La-Ir-Al compound LaIr2Al2 [#139]
functional: vdW-DF
near-Fermi-level density of states (DOS, window half-width ≈ 0.2 eV): 0.520 states/eV per atom

manganese ditelluride (MnTe2) [#164]
functional: rVV10
bulk elastic modulus: 36 GPa
measured: MnTe2 (Pa-3): bulk modulus 34.6 GPa (high-pressure neutron powder diffraction)

MgCdZn2S4 (magnesium cadmium zinc sulfide) [#111], +1% (001) biaxial strain
functional: PBEsol+D3(BJ)
theoretical energy gap: 2.04 eV

Ni-Ga-Sn compound NiGaSn [#216]
functional: M06-SX
theoretical energy gap: 0.00 eV

Cs2SCl4IBr [#107]
functional: SOGGA
theoretical minimum direct energy gap: 1.688 eV

KB3S5 [#1], -2.4% axial strain in the [010] direction
functional: HSE06
lowest optical phonon frequency at Γ (imaginary shown as negative): 67.08 cm⁻¹

TiO2 [Pna21], -2% uniaxial strain along [010]
functional: GFN1-xTB (tight binding)
volume: 21.1 A^3/atom
measured: unstrained TiO2 (P42/mnm): volume 10.39 Å³/atom (300 K, diffraction)

H4GeNCl3 [#146], at p = 0.5 GPa
functional: PBEsol+D3(BJ)
lowest optical phonon frequency at Γ (imaginary shown as negative): 58.53 cm⁻¹

SrAgZn2Sn [Imm2]
functional: PET-MAD-S 1.6 (machine-learned potential)
ΔEf: -0.31 eV per atom

CuC2NH2Br [#2]
functional: rVV10
volume: 13.6 A^3/atom
measured: volume 13.89 Å³/atom (120 K, diffraction)

Mg3BeN2O [#123]
functional: HSE06
a-axis length: 3.073 angstrom
c lattice constant: 7.554 angstrom
D_calc: 2.933 g/cm3
mean NN distance: 1.825 angstrom

Ga3AlPN3 [#6]
functional: r2SCAN
lowest optical phonon frequency at Γ (imaginary shown as negative): 100.9 cm⁻¹